Computed values

trigonal AgYP$_{2}$Se$_{6}$ (space group #163), spin-unpolarized by r2SCAN => volume 26.9 Å³ per atom
Cs3NiGeO5 (space group P-1) by r²SCAN+U => volume 22.5 Å³ per atom
GdTa3C4 (space group R-3m) by r2SCAN => volume 12.2 Å³ per atom
monoclinic SrTiN$_{2}$ (space group #14) by r2SCAN => volume 16.4 Å³ per atom
cubic TiCrCo$_{2}$ (space group #225) by PBE => volume 12.5 Å³ per atom
hexagonal Sc$_{5}$CuAs$_{3}$ (space group #193) by PBE => volume 18.5 Å³ per atom
tetragonal LaOCl by r²SCANh => volume 19.6 Å³ per atom [observed: volume = 19.47 Å³/atom (293 K, diffraction)]
hexagonal MnPtBe (space group #194) by r2SCAN => volume 12.7 Å³ per atom
orthorhombic LaAcS$_{3}$ (space group #62) by r²SCAN+rVV10 => volume 26.3 Å³ per atom
TaNbBi2 (space group P21/m) by PBE => volume 25.7 Å³ per atom
hexagonal Ho$_{3}$RhAu$_{2}$Cd$_{3}$ (space group #189) by r2SCAN => volume 21.6 Å³ per atom
VFeSb2 (space group P-3m1) by r2SCAN => volume 19.8 Å³ per atom
Ti5ON4 (space group I4/mmm) by PBE => volume 9.6 Å³ per atom
cubic ScTi$_{3}$O$_{6}$ (space group #199) by r²SCAN+U+rVV10 => volume 11.2 Å³ per atom
tetragonal Fe$_{3}$Pt (space group #139) by r2SCAN => volume 13.0 Å³ per atom [observed: Fe3Pt (Pm-3m): volume = 12.97 Å³/atom (diffraction)]
orthorhombic Cs$_{2}$Ni$_{3}$S$_{4}$ (space group #69) by r2SCAN => volume 24.5 Å³ per atom
triclinic CrWO$_{3}$F$_{3}$ (space group #1) by r²SCAN+U => volume 13.0 Å³ per atom
rhombohedral Sr$_{4}$Ni$_{2}$Mn$_{2}$O$_{11}$ (space group #166) by r2SCAN => volume 12.8 Å³ per atom
orthorhombic Cs$_{2}$AgBi (space group #63) by r²SCAN+rVV10 => volume 42.6 Å³ per atom
hexagonal La$_{2}$Ru$_{2}$I (space group #194) by r²SCAN+rVV10 => volume 28.7 Å³ per atom
tetragonal MgOs$_{2}$P$_{2}$ (space group #139) by r2SCAN => volume 14.9 Å³ per atom
trigonal Hf$_{2}$O (space group #164) by HSE06 => volume 15.3 Å³ per atom
cubic Cs$_{2}$KLaF$_{6}$ (space group #225) by PBE => volume 24.1 Å³ per atom
orthorhombic SrCuScSe$_{3}$ (space group #63) by HSEsol => volume 22.0 Å³ per atom